Simulation summary

* rhombohedral barium titanium oxide, +1.6% isotropic strain within the (10$\bar{1}$0) plane: GGA-PBEsol (remark: doubtful) hole effective mass m$_h$* harmonically averaged over directions 1.487 m₀
* TiTaW$_2$Co$_{12}$ (space group Amm2): GGA-PBEsol formation enthalpy -0.21 eV/atom
* wurtzite silicon carbide, uniaxial strain ε = -1.5% along [0001]: PET-OMAD-S (machine-learned potential) cell volume per atom 10.2 A^3/atom; vs measured: unstrained SiC (P63mc): volume = 10.34 Å³/atom (diffraction)
* ScPb2VO6 (space group Amm2): DFT-LDA formation enthalpy -2.51 eV/atom
* GeSi2O6 (space group C222), -1% uniaxial strain along [100]: rigid-ion Morse (force field) E(ε) − E(0) 0.558 meV/atom, uniaxial stress (+ tensile, − compressive) -1.196 GPa
* indium monosulfide (InS), atomically thin sheet: r2SCAN+D4 ionization potential 6.63 eV
* fcc Ir (space group Fm-3m): GGA-PBE cell volume per atom 14.5 A^3/atom; vs measured: volume = 14.15 Å³/atom (diffraction)
* Heusler MnCo$_2$Ge: GGA-PBE lowest zone-center optical phonon frequency (negative if imaginary) 212.4 cm-1
* ZrNb$_2$N$_3$ (space group Immm), -1% isotropic strain within the (001) plane: PET-MAD-S 1.6 (machine-learned potential) E(ε) − E(0) 2.752 meV/atom, mean in-plane stress (negative in compression) -3.975 GPa
* SnGeSi2O8 (space group Pm), at 2.5 GPa: revPBE+D3(BJ) electron effective mass m* 0.32 m₀
* HfTiCu$_2$Ge$_2$ (space group I4mm), +1.2% isotropic strain within the (110) plane: GGA-PBEsol relative change in the (110) interplanar spacing -0.446 %
* alpha-quartz silicon dioxide, -0.5% isotropic strain within the (0001) plane: Tersoff (force field) cell volume per atom 13.7 A^3/atom; vs measured: unstrained SiO2 (P3121): volume = 12.62 Å³/atom (diffraction)